Computed values

Task: estimate the r2SCAN result for monoclinic BiScHf2O8 in No. 3.
Answer: formation enthalpy -2.9 eV atom⁻¹

Q: What does r2SCAN give for tetragonal Na2ZnSiS4 in No. 82?
A: The formation enthalpy is -1.1 eV atom⁻¹.

Q: What does r2SCAN+rVV10 give for tetragonal Tl5Cd6Sn2Te5F11 in No. 115 (spin polarization neglected)?
A: The formation enthalpy is -1.6 eV atom⁻¹.

Task: estimate the r2SCAN result for Nb2GaN in P63/mmc.
Answer: formation enthalpy -0.8 eV atom⁻¹

Q: What does r2SCAN give for LiCuMg3S4 in R3m?
A: The formation enthalpy is -1.4 eV atom⁻¹.

Q: What does r2SCAN give for tetragonal RaLaFe2O5 in No. 123?
A: The formation enthalpy is -2.5 eV atom⁻¹.

Q: What does r2SCAN give for HgGe2O5 in C2/c?
A: The formation enthalpy is -1.4 eV atom⁻¹.

Task: estimate the r2SCAN result for trigonal Co3Si5P in No. 164.
Answer: formation enthalpy -0.4 eV atom⁻¹

Task: estimate the r2SCAN result for orthorhombic V3CoB4 in No. 25.
Answer: formation enthalpy -0.7 eV atom⁻¹

Q: What does r2SCAN give for triclinic ordered In0.5Ga1.5O3 in No. 2?
A: The formation enthalpy is -2.0 eV atom⁻¹.

Task: estimate the r2SCAN result for MgTa4N3 in P-1.
Answer: formation enthalpy -1.0 eV atom⁻¹

Task: estimate the r2SCAN result for cubic V2CrFe in No. 225.
Answer: formation enthalpy -0.1 eV atom⁻¹

Q: What does r2SCAN+rVV10 give for rhombohedral Cr3N2 in No. 167?
A: The formation enthalpy is -0.5 eV atom⁻¹.

Task: estimate the r2SCAN result for Ta2Nb10SnC4P7 in P-6m2.
Answer: formation enthalpy -0.9 eV atom⁻¹

Q: What does r2SCAN give for tetragonal In3Zr4SnTe4 in No. 115?
A: The formation enthalpy is -0.7 eV atom⁻¹.

Experimentally, B4C (R-3m) has a formation enthalpy of -71.13 kJ/mol (298 K).
Q: What does r2SCAN+rVV10 give for triclinic B4C in No. 2?
A: The formation enthalpy is -0.1 eV atom⁻¹.

Task: estimate the r2SCAN result for cubic MgZr3N in No. 221.
Answer: formation enthalpy -0.8 eV atom⁻¹

Task: estimate the r2SCAN+rVV10 result for tetragonal MgIn2F4 in No. 135.
Answer: formation enthalpy -2.7 eV atom⁻¹

Q: What does r2SCAN give for TiTa8V in R-3m?
A: The formation enthalpy is 0.0 eV atom⁻¹.

Q: What does r2SCAN give for tetragonal Ta3Co in No. 123?
A: The formation enthalpy is -0.1 eV atom⁻¹.

Task: estimate the r2SCAN result for tetragonal ZnGa2GeP4 in No. 121.
Answer: formation enthalpy -0.4 eV atom⁻¹

Task: estimate the r2SCAN result for TiRe in Pm-3m.
Answer: formation enthalpy -0.4 eV atom⁻¹

Q: What does PBEsol give for orthorhombic Zr3Te in No. 38?
A: The formation enthalpy is -0.4 eV atom⁻¹.

Task: estimate the r2SCAN+rVV10 result for epsilon-Hf3N2.
Answer: formation enthalpy -1.7 eV atom⁻¹

As measured, HfAl (Cmcm) has a formation enthalpy of -79.79 kJ/mol (direct synthesis calorimetry).
Q: What does r2SCAN give for CrB-type HfAl?
A: The formation enthalpy is -0.5 eV atom⁻¹.

Q: What does r2SCAN give for Sc6Al2N in Fm-3m?
A: The formation enthalpy is -0.7 eV atom⁻¹.

Q: What does r2SCAN give for Ti2GaN in P4/nmm?
A: The formation enthalpy is -1.1 eV atom⁻¹.

Q: What does r2SCAN give for tetragonal Na2TiMn2As2O2 in No. 139?
A: The formation enthalpy is -1.5 eV atom⁻¹.

Task: estimate the r2SCAN result for PbHg3CdZn4Sn3O16 in P2.
Answer: formation enthalpy -1.3 eV atom⁻¹

Task: estimate the r2SCAN result for tetragonal ErPt6Ga in No. 123.
Answer: formation enthalpy -0.8 eV atom⁻¹

Q: What does PBEsol give for cubic NiZnAs in No. 216?
A: The formation enthalpy is -0.3 eV atom⁻¹.

Task: estimate the PBEsol result for tetragonal TaCo2Be in No. 123.
Answer: formation enthalpy -0.2 eV atom⁻¹